Calculated properties

LDA run on PbCd₂SeS₂ [Cm, #8] finished: computed band gap = 1.62 eV
r2SCAN+D3(BJ) run on IrRh₂P₃I₅Cl [Cm, #8] finished: computed band gap = 0.16 eV
HSE06 run on Ag₄Zn₂Si₂Se₅S₃ [P1, #1] finished: computed band gap = 2.34 eV
HSE06 run on ordered In₀.₅Ga₀.₅N [R3m, #160] finished: computed band gap = 1.19 eV [experimental value: In0.5Ga0.5N (alloy, wurtzite, P63mc): band gap = 1.75 eV (film, 295 K, optical absorption)]
HSE06 run on InAl₂BN₄ [P-42m, #111] finished: computed band gap = 3.34 eV
PBEsol run on Ag2SbAlS4 [I-4] finished: computed band gap = 1.09 eV
HSE06 run on IrPdO4 [Cmmm], +1.5% biaxial strain in the (001) plane finished: computed band gap = 0.00 eV
CAM-B3LYP run on BeMg3Te4 [Cm], -1.5% uniaxial strain along [010] finished: computed band gap = 5.91 eV